Task: estimate the PBE+U result for Cs2Fe4Zn2O7 (cesium iron zinc oxide) [P42/mnm].
Answer: largest atomic spin magnetic moment 3.690 μB

Task: estimate the mBJ result for PbFe2SnO6 (lead iron tin oxide) [R3].
Answer: largest atomic spin magnetic moment 4.049 μB

Task: estimate the PBE+U result for Fe2Ca2GeO7 [P-421m].
Answer: largest atomic spin magnetic moment 4.170 μB

Task: estimate the PBE+U result for CoLi2O2F [P-3m1].
Answer: largest atomic spin magnetic moment 0.000 μB

Q: What does GGA-PBEsol give for orthorhombic CrVO4 [Cmcm] (remark: not the ground state)?
A: The largest atomic spin magnetic moment is 2.670 μB.
In experiments on CrVO4 (Cmcm), the ordered moment is 2.1 μB (CrVO4 type, for Cr, neutron diffraction).

Q: What does r²SCAN give for calcite-type FeBO3 [R-3c] (+1.6% uniaxial strain along [0001]) (remark: not the ground state)?
A: The largest atomic spin magnetic moment is 4.213 μB, the energy relative to the unstrained structure is 1.243 meV/atom and the uniaxial stress (tension positive) is 3.058 GPa.
In the lab, unstrained FeBO3 (R-3c) shows an ordered moment of 4.7 μB (for Fe, 77 K).

Q: What does GGA-PBEsol give for MnAl2Te4 (manganese aluminum telluride) [Fmm2] (-2.4% (001) biaxial strain)?
A: The largest atomic spin magnetic moment is 3.967 μB.

Task: estimate the GGA-PBE result for MnCr2O4 [I41md] (+3% biaxial strain in the (100) plane).
Answer: largest atomic spin magnetic moment 3.780 μB

Task: estimate the r²SCAN result for BaCr4O9 (barium chromium oxide) [P-6c2].
Answer: largest atomic spin magnetic moment 2.880 μB

Task: estimate the PBE+U result for Eu2CdSi3 (europium cadmium silicide) [Fddd].
Answer: largest atomic spin magnetic moment 6.750 μB

Q: What does rev-vdW-DF2 give for iron phosphorus trisulfide [C2/m] (+2.4% (001) biaxial strain, out-of-plane dimension fixed) (remark: not the ground state)?
A: The largest atomic spin magnetic moment is 3.162 μB, the energy relative to the unstrained structure is 9.826 meV/atom and the direction-averaged in-plane stress σip (positive for tension) is 3.507 GPa.
In experiments on unstrained FePS3 (monoclinic layered, C2/m), the ordered moment is 4.52 μB (single crystal, for Fe, 2 K, single-crystal neutron diffraction).

Q: What does revPBE give for FeMnO2 (iron manganese oxide) [C2/m]?
A: The largest atomic spin magnetic moment is 4.400 μB.